Calculated properties

Q: What does hybrid DFT (HSE06) give for trisodium oxybromide antiperovskite?
A: The calculated direct band gap is 3.44 eV.

Measurements on HoNbO4 (C2/c) find an optical gap of 4.93 eV (from a fit with excitons, not a Tauc plot, at room temperature, by diffuse reflectance, on a powder).
Task: estimate the hybrid DFT (HSE06) result for monoclinic HoNbO4 (holmium orthoniobate) (space group C2/c, No. 15) (remark: 4f levels left out).
Answer: calculated direct band gap 5.38 eV

Task: estimate the hybrid DFT (HSE06) result for orthorhombic BaGe2O5 (barium digermanate) (space group Cmce, No. 64).
Answer: calculated direct band gap 3.96 eV, calculated band gap with SOC 3.96 eV, calculated density 6.12 g/cm3 and E_hull (compound itself excluded from the hull) 59 meV per atom

Task: estimate the hybrid DFT (HSE06) result for cubic NaBaNdWO6 (space group F-43m, No. 216) (remark: 4f levels left out).
Answer: calculated direct band gap 3.88 eV and calculated band gap with SOC 3.82 eV

Task: estimate the HSEsol result for GaGeSe (space group R-3m).
Answer: calculated direct band gap 1.05 eV, calculated density 5.07 g/cm3 and E_hull (compound itself excluded from the hull) 10 meV per atom

Q: What does hybrid DFT (HSE06) give for tetragonal BaGd2PtO5 (space group P4/mbm, No. 127)?
A: The calculated direct band gap is 4.04 eV and the calculated band gap with SOC is 3.77 eV.

Task: estimate the hybrid DFT (HSE06) result for tetragonal CuZn2InSe4 (space group I-42m, No. 121).
Answer: calculated direct band gap 1.47 eV and calculated band gap with SOC 1.38 eV

Q: What does hybrid DFT (HSE06) give for orthorhombic Mg2ZnTe3 (space group Cmc2_1, No. 36)?
A: The calculated direct band gap is 3.02 eV and the calculated band gap with SOC is 2.73 eV.

Q: What does hybrid DFT (HSE06) give for triclinic MgZnB2O5 (space group P-1, No. 2)?
A: The calculated direct band gap is 6.42 eV, the calculated density is 3.65 g/cm3 and the E_hull (compound itself excluded from the hull) is 36 meV per atom.

Q: What does r2SCAN+U give for tetragonal Ba5Ca4Y4Mn4O21 (space group I4/m, No. 87)?
A: The calculated direct band gap is 2.20 eV.

Task: estimate the hybrid DFT (HSE06) result for orthorhombic NbSiO4 (space group Pnma, No. 62).
Answer: calculated direct band gap 2.19 eV and calculated band gap with SOC 2.10 eV

Q: What does hybrid DFT (HSE06) give for tetragonal MgCdZn2Se4 (space group I-4, No. 82)?
A: The calculated direct band gap is 2.37 eV, the calculated band gap with SOC is 2.24 eV, the calculated density is 4.78 g/cm3 and the E_hull (compound itself excluded from the hull) is 9 meV per atom.

Q: What does hybrid DFT (HSE06) give for monoclinic Ba2MgAsP (space group C2/m, No. 12)?
A: The calculated direct band gap is 1.30 eV.

Task: estimate the hybrid DFT (HSE06) result for GaGeO3 (space group R-3).
Answer: calculated direct band gap 1.41 eV

Q: What does PBE0 give for monoclinic AuGe2Si21O48 (space group C2, No. 5)?
A: The calculated direct band gap is 1.97 eV, the calculated density is 2.92 g/cm3 and the E_hull (compound itself excluded from the hull) is 71 meV per atom.

Q: What does hybrid DFT (HSE06) give for rhombohedral Sc3VO6 (space group R-3, No. 148)?
A: The calculated direct band gap is 2.90 eV.